First-principles data

According to PET-MAD-S 1.6 (machine-learned potential), ordered Sn₀.₅Ge₀.₅O₂ (Cmmm) (+1% (001) biaxial strain) has a volume of 11 Å³/atom.
According to GW (G₀W₀@PBE), lanthanum aluminum oxide (P3m1) has a calculated smallest direct gap of 3.846 eV. Experiment gives LaAlO3 (perovskite, R-3c) a band gap of 5.6 eV.
According to r2SCAN, Hf2InC MAX phase (P63/mmc) has a density of states within about 0.2 eV of the Fermi level of 0.230 states/eV per atom.
According to AM05, sulphur (P3₂21) (remark: doubtful: it relaxed to a cell whose proportions differ from the given one's by over 8%; without LO-TO splitting) has a top optical phonon of 488 cm-1. In experiments on S (Fddd), the highest zone-centre phonon is 476.8 cm⁻¹ (vibrational spectroscopy below 20 K).
According to rigid-ion Morse (force field), ordered Mg₀.₂₅Zn₀.₇₅O (P3m1) (+1.6% (0001) biaxial strain) has a volume of 12 Å³/atom.
At the PBEsol level, WTiO4 (Imm2) (+3.6% biaxial strain in the (001) plane) shows a volume of 16 Å³/atom.
At the MACE-MPA-0 (machine-learned potential) level, HfVCSi (R3m) shows a lowest optical phonon at the zone centre (negative if imaginary) of 129.6 cm⁻¹.
At the PBE level, BaAl₂SnO₆ (barium aluminum tin oxide) (I4̄2m) shows a calculated smallest direct gap of 0.910 eV.
At the PET-MAD-S 1.6 (machine-learned potential) level, In₂GaP₂Bi (P3m1) shows a bulk modulus of 56 GPa.
According to LDA, ordered Ga₀.₇₅Al₀.₂₅N (P3m1) has a volume of 11 Å³/atom.
According to PET-OMat-S (machine-learned potential), ordered W₀.₈Mo₀.₂ (C2/m) (+2.4% (100) biaxial strain) has an energy relative to the unstrained cell of 27.70 meV/atom and a mean in-plane stress, positive in tension of 11.15 GPa.
At the SevenNet-0 (machine-learned potential) level, Hf₃Nb₃CrN₇ (hafnium niobium chromium nitride) (Cm) (+1.5% (010) biaxial strain) shows a volume of 11 Å³/atom.
According to MS2, cubic perovskite SRO (remark: doubtful: it includes the strain energy of another functional's geometry) has an energy relative to the I4/mcm structure of 15.96 meV/atom.
According to PBEsol, Pb2Si6C7Ge (P3m1) has an energy of formation of 0.4 eV/atom.
At the PBE level, tetragonal tungstic oxide (P4/nmm) (remark: doubtful) shows a mean electron mass of 0.25 m_e. Measurements on WO3 (P21/c) find an electron mass of 0.9 m_e (298 K, approximate value).
At the PBE level, Nb₅CN₄ (R3̄m) shows a density of 8.103 g/cm³, a mean distance to the nearest neighbour of 2.201 Å, a lattice constant a of 3.136 Å, a lattice constant c of 38.44 Å and a mean distance from the Nb site to its 6 nearest neighbours of 2.219 Å.